First-principles data

K2Mn3O7 [P-1]; r²SCAN+U; calculated energy gap 2.07 eV
Ni4GeB [C2/c]; r²SCAN; calculated energy gap 0.00 eV
Ba$_8$RhPd$_5$ [I$\bar{4}$]; r²SCAN; calculated energy gap 0.00 eV
K$_4$SrPu$_3$O$_{12}$ [Im$\bar{3}$m]; HSE06; calculated energy gap 2.06 eV
Y2In3NpTe6 [C2/m]; HSE06; calculated energy gap 0.38 eV
K$_2$YPuO$_6$ [Fm$\bar{3}$m]; r²SCAN; calculated energy gap 2.13 eV
V$_2$(PO$_4$)$_3$ [P$\bar{1}$]; HSE06; calculated energy gap 2.06 eV
CaRh$_3$GeSi [P$\bar{6}$m2]; r²SCAN; calculated energy gap 0.00 eV
Sr$_2$LaOsO$_6$ [P2$_1$/c]; HSE06; calculated energy gap 2.35 eV
Zr$_5$In$_6$ [Immm]; r²SCAN; calculated energy gap 0.00 eV
CoU$_2$F$_{10}$·8H$_2$O [P2$_1$/c]; HSE06; calculated energy gap 3.52 eV
PbO [P63mc]; HSE06; calculated energy gap 2.38 eV; vs lab value: PbO (tetragonal alpha-PbO (litharge), P4/nmm): band gap 1.8 eV (single crystal, reflectivity)